Task: estimate the DFT-PBEsol result for Al6 Ir5(001) (space group Immm, No. 71) (19.0 Å thick film) (remark: doubtful: the k-mesh, or the interpolation on it, may be too coarse).
Answer: work function 4.84 eV

Q: What does r2SCAN-L give for Al1 Cu3 Te4 (space group P4̄3m, No. 215)?
A: The density of states within about 0.4 eV of the Fermi level is 0.532 states/eV per atom.

Q: What does r2SCANh give for a hafnium-on-copper substitution in Cu2 Mg1 S4 Si1 (space group Pmn2₁, No. 31) (1-in-8 replacement)?
A: The calculated widest gap near the Fermi level is 1.211 eV, the calculated gap between filled and empty levels is 1.211 eV and the net spin moment of the cell is 1 μB.
Measurements on undoped Cu2 Mg1 S4 Si1 (Pmn21) find an optical gap of 3.2 eV (at an unstated temperature, by diffuse reflectance).

Q: What does DFT (r2SCAN) give for a neutral vacant selenium site (site 7 of 10) in Nb3 Se5 (space group P1, No. 1) (48 atoms/cell)?
A: The mean outward shift of the defect site's first shell of neighbours is -0.006 Å and the largest shift of a host atom is 0.097 Å.

Q: What does DFT-PBEsol give for Cl2 Cs1 Cu2 I1(100) (space group P2₁/m, No. 11) (21.2 Å thick film)?
A: The ionization energy is 4.49 eV.

Task: estimate the SG4 result for Au1 Ni2 Sb2 Sn2(101̄1) (space group R3̄m, No. 166) (3.7 Å thick film) (remark: doubtful).
Answer: work function 4.35 eV

Q: What does DFT (LDA) give for a chromium-on-selenium substitution (site 2 of 2) in beta-selenium dioxide (space group Pmc2₁, No. 26) (1-in-8 replacement) (remark: doubtful: it includes the strain energy of another functional's geometry)?
A: The substitution energy is -1.79 eV.

Task: estimate the HISS result for a chlorine-on-fluorine substitution in F6 Fr2 Lu1 Rb1 (space group Fm3̄m, No. 225) (1-in-18 replacement).
Answer: calculated widest gap near the Fermi level 7.475 eV and calculated gap between filled and empty levels 7.475 eV

Task: estimate the HSE12 result for Sb substituting for S (site 2 of 3) in Mo3VS6Se2 (space group P-6m2) (1 in 18).
Answer: net spin moment of the cell 2.004 μB and largest spin moment on one atom 1.375 μB

Task: estimate the DFT-PBEsol result for a neutral vacant indium site (site 3 of 4) in Ga2 In2 P1 Sb3 (space group Cm, No. 8) (48-atom supercell, elemental reference states) (remark: doubtful).
Answer: formation energy 1.19 eV

Task: estimate the hybrid DFT (HSE06) result for O7 Sc2 Zr2 (space group C2/m, No. 12).
Answer: volume 14.7 Å³/atom

Task: estimate the OFR2 result for a neutral tantalum-on-tungsten antisite (site 1 of 4) in Mo1 Ta2 W4 (space group Cm, No. 8) (28 atoms/cell).
Answer: density of states within about 0.4 eV of the Fermi level 0.478 states/eV per atom

Task: estimate the hybrid DFT (HSE06) result for Li2TlAsSe3S (space group Cm).
Answer: hole mass (harmonic mean over directions) 0.472 m_e and energy of mixing from Li2TlAsS4 and Li2TlAsSe4 in the I-42m structure 1.714 meV/atom

Task: estimate the DFT (r2SCAN) result for Te substituting for I in La5Sn3I (space group P63/mcm) (1 in 4).
Answer: lattice constant a 9.782 Å, lattice constant c 7.197 Å, mean distance from the doped site to its 8 nearest neighbours 3.285 Å and change in volume per atom 0.333 %

Task: estimate the hybrid DFT (HSE06) result for Au3 Sc1 (space group Pmmn, No. 59).
Answer: density of states within about 0.2 eV of the Fermi level 0.315 states/eV per atom

Task: estimate the DFT (r2SCAN) result for Ag4 Se5 Sn1(001) (space group I4/m, No. 87) (10.9 Å thick film).
Answer: density of states within about 0.2 eV of the Fermi level 0.424 states/eV per atom

Q: What does DFT (LDA) give for Pt4 Rh4 W1(001) (space group I4/mmm, No. 139) (7.8 Å thick film)?
A: The calculated band gap is 0.00 eV.

Q: What does hybrid DFT (HSE06) give for Ba1 Ga2 In6 (space group P4/mmm, No. 123)?
A: The bulk modulus is 38 GPa.

Q: What does DFT-PBEsol give for a (100) film of Rb2NaMnF6 (about 12 Å thick, with Cl for the outermost F)?
A: The mean distance to the nearest neighbour is 2.192 Å, the height between the outermost atoms is 12.33 Å and the distance from a replaced site to the nearest atom of the rest of the film is 2.197 Å.

Q: What does TASK give for As substituting for S (site 6 of 6) in TaSn4S6Se4 (space group P3m1) (1 in 18)?
A: The density of states within about 0.4 eV of the Fermi level is 0.254 states/eV per atom.

Q: What does hybrid DFT (HSE06) give for In1 Pd3 Sn1(100) (space group C2/m, No. 12) (9.7 Å thick film) (remark: doubtful)?
A: The density of states within about 0.2 eV of the Fermi level is 0.335 states/eV per atom.

Task: estimate the mTASK result for C1 Ca2 Co1 (space group I4̄2d, No. 122).
Answer: density of states within about 0.4 eV of the Fermi level 0.530 states/eV per atom

Q: What does DFT-PBEsol give for a bismuth-on-sulfur substitution (site 8 of 8) in Mg1 S4 Zn3 (space group P3m1, No. 156) (4.17% Bi substitution) (remark: doubtful: the moment doesn't fit the electron count, so bands are partly filled on this k-mesh)?
A: The net spin moment of the cell is 0.750 μB and the largest spin moment on one atom is 0.160 μB.

Q: What does DFT-PBEsol give for a neutral Al vacancy in BaZnAlSi2 (space group I-4m2) (25-atom cell)?
A: The density of states within about 0.4 eV of the Fermi level is 0.341 states/eV per atom.